Simulation summary

PBEsol gives PtPdNi2 in C2/m, No. 12 a lattice constant a of 8.489 angstrom, a b of 2.666 angstrom, a unit-cell parameter c of 4.619 angstrom, a mass per unit volume of 13.53 g/cc, an avg. NN distance rNN of 2.583 angstrom and a lattice angle β of the conventional cell of 100.4 °.

MACE-MPA-0 (machine-learned potential) predicts that Ge3Sn3N8 in P-6 (remark: without LO-TO splitting) has a highest phonon wavenumber at q = 0 (without LO–TO splitting) of 729 cm⁻¹.

PBE gives TaVSe5 in I4mm, No. 107 (at 4.5 GPa) a magnetic moment per atom of 0.00 μB per atom.

EAM (force field) gives γ′-TiNi3 a compression modulus of 141 GPa.

r2SCAN+rVV10 predicts that CoCuSnBi in P3m1, No. 156 (with the lattice vectors of AuCuSnBi) has a near-Fermi-level density of states (DOS, window half-width ≈ 0.2 eV) of 0.657 states/eV per atom, a ⟨vF⟩ of 4.786 10⁵ m/s, a spin polarization P close to the Fermi level of -35.46 % and a maximum spin magnetic moment on a single atom of 1.562 μ_B.

PBE predicts that Al2CS in R3m, No. 160 (under uniaxial strain of -1% in the [11-20] direction) has a min. optical phonon freq. at Γ (imag. as negative) of 147.8 cm⁻¹.

PET-OMAD-S (machine-learned potential) gives AuLiZn2 in Fm-3m, No. 225 (with the lattice vectors of AuScZn2) a compression modulus of 54 GPa.

LDA gives Ca2SrTi3O9 in Cmmm, No. 65 (at 4 GPa) a cell volume per atom of 11.0 A^3/atom.

PBEsol predicts that wurtzite InN (-1.5% equibiaxial strain in (11-20)) has an energy difference ΔE with respect to the unstrained lattice of 4.812 meV per atom and an average in-plane stress (σxx + σyy)/2 (tensile > 0) of -3.172 GPa.

r²SCAN gives CdHgSe2 in Cm, No. 8 a compression modulus of 51 GPa.

PET-OMat-S (machine-learned potential) gives BaNCTeCl in P21/m, No. 11 (+2.4% equibiaxial strain in (100)) an energy difference ΔE with respect to the unstrained lattice of 2.048 meV per atom and an average in-plane stress (σxx + σyy)/2 (tensile > 0) of 0.494 GPa.

PET-MAD-S 1.6 (machine-learned potential) gives CaAgScN2 in R3m, No. 160 a C44 of 28.57 GPa, a ν_VRH of 0.317, a polycrystalline longitudinal elastic wave velocity vl of 5.223 km/s, a transverse sound velocity vt of the polycrystalline aggregate of 2.705 km/s and an elastic Debye temperature θD of 366.3 K.

r²SCAN predicts that CdSnZnO3 in P4mm, No. 99 has a computed smallest direct gap of 0.521 eV.

HSE06 predicts that SnSSe in P-3m1, No. 164 has a computed E_gap of 1.30 eV. Measurements on SnSSe (alloy, P-3m1) find a band gap of 1.59 eV (nanostructure, diffuse reflectance).

GFN1-xTB (tight binding) predicts that corundum-type Ti2O3 (+1% equibiaxial strain in (10-10)) has a near-Fermi-level density of states (DOS, window half-width ≈ 0.2 eV) of 1.845 states/eV per atom, an energy difference ΔE with respect to the unstrained lattice of 1.633 meV per atom and an average in-plane stress (σxx + σyy)/2 (tensile > 0) of 2.092 GPa.

EAM (force field) gives FePtPdNi in Pmmm (+0.75% biaxial strain in the (010) plane) an energy difference ΔE with respect to the unstrained lattice of 0.762 meV per atom and an average in-plane stress (σxx + σyy)/2 (tensile > 0) of 1.249 GPa.

PET-MAD-S 1.6 (machine-learned potential) gives a sheet of BiSbSe3 (+1% biaxial strain in its plane) an energy difference ΔE with respect to the unstrained lattice of 1.336 meV per atom and a mean normal membrane stress (tension positive) of 0.719 N/m.

LDA predicts that β-quartz GeO2 has a min. optical phonon freq. at Γ (imag. as negative) of -102.6 cm⁻¹.

PBEsol gives Pt3NiGe2Si2 in Pm, No. 6 a lattice constant a of 5.474 angstrom, a b of 3.595 angstrom, a unit-cell parameter c of 6.036 angstrom, a mass per unit volume of 11.82 g/cc, an avg. NN distance rNN of 2.403 angstrom and a lattice angle β of the conventional cell of 90.10 °.

PET-OMAD-S (machine-learned potential) predicts that InGa3B2Sb6 in P3m1, No. 156 has a compression modulus of 57 GPa.

HSE06 predicts that 2H-WTe2 has a computed E_gap of 1.20 eV. Experiment gives WTe2 (1T', 6-layer polytype) a band gap of 0.06 eV (quantum spin Hall monolayer on bilayer graphene/6H-SiC, scanning tunneling spectroscopy).

PBE gives Hf5Al2C3 in R-3m (+1% biaxial strain in the (0001) plane) a lattice constant a of 3.320 angstrom, a unit-cell parameter c of 50.85 angstrom, a mass per unit volume of 10.08 g/cc, an avg. NN distance rNN of 2.423 angstrom, a distance from aluminum to the closest atom in its first coordination shell of 3.017 angstrom and a largest Al–ligand distance in the first coordination shell of 3.320 angstrom.

SevenNet-0 (machine-learned potential) predicts that Mg2Zn3S4Se in R3m, No. 160 has a formation energy from the elements of -1.00 eV/atom.

GW (G₀W₀@PBE) predicts that BaSrTi2O6 in R3m, No. 160 (-2% equibiaxial strain in (0001)) has a computed E_gap of 3.34 eV. Experiment gives BaSrTi2O6 (alloy, Pm-3m) a band gap of 3.46 eV (film, optical absorption edge).

LDA gives Pb2TiSnO6 in P4mm, No. 99 (under uniaxial strain of -1% in the [110] direction) (remark: doubtful: it relaxed to a cell whose proportions differ from the given one's by over 8%) an energy difference ΔE with respect to the unstrained lattice of 0.299 meV per atom and a uniaxial stress (tension positive) of -0.535 GPa.

PET-OMat-S (machine-learned potential) gives Sn2Si2CGe3 in R3m (at 3 GPa) a cell volume per atom of 21.6 A^3/atom.

PBEsol gives rock-salt MgS in Fm-3m (+0.75% biaxial strain in the (111) plane) a static relative permittivity of 15.1. In the lab, unstrained MgS (rock salt, Fm-3m) shows a static permittivity of 11.

PBEsol predicts that NiSi in P4/mmm, No. 123 has a mass per unit volume of 6.495 g/cc, an avg. NN distance rNN of 2.434 angstrom, a lattice constant a of 2.827 angstrom, a unit-cell parameter c of 2.776 angstrom and a mean bond length between the Ni site and its 7 nearest neighbours of 2.434 angstrom. Experiment gives NiSi (Pnma) a density of 5.927 g/cm³ (X-ray).

PBE gives fcc Ni a C12 of 156.8 GPa, a C44 of 127.8 GPa, a maximum spin magnetic moment on a single atom of 0.649 μ_B, a ν_VRH of 0.294, a polycrystalline longitudinal elastic wave velocity vl of 5.981 km/s and a transverse sound velocity vt of the polycrystalline aggregate of 3.230 km/s. When Ni (Fm-3m) is measured, the C12 is 147.3 GPa (cubic, single crystal, 298 K), the C44 is 124.2 GPa (single crystal, 298 K), the ordered moment is 0.62 μB (for Ni, neutron scattering), the Poisson's ratio is 0.31 (fcc, 298 K), the longitudinal speed of sound is 5850 m/s and the transverse speed of sound is 3000 m/s (298 K).

PBE predicts that LaNi2 in Fd-3m (on the lattice of ZrNi2) has a near-Fermi-level density of states (DOS, window half-width ≈ 0.2 eV) of 0.625 states/eV per atom and a maximum spin magnetic moment on a single atom of 0.000 μ_B.

PBE+U predicts that CdMn2O5 in Cmcm has a magnetic moment per atom of 0.75 μB per atom.

MACE-MPA-0+D3(BJ) (machine-learned potential) gives WMoS3Te in P3m1, No. 156 (-4.5% equibiaxial strain in (0001)) an energy difference ΔE with respect to the unstrained lattice of 73.33 meV per atom and an average in-plane stress (σxx + σyy)/2 (tensile > 0) of -15.05 GPa.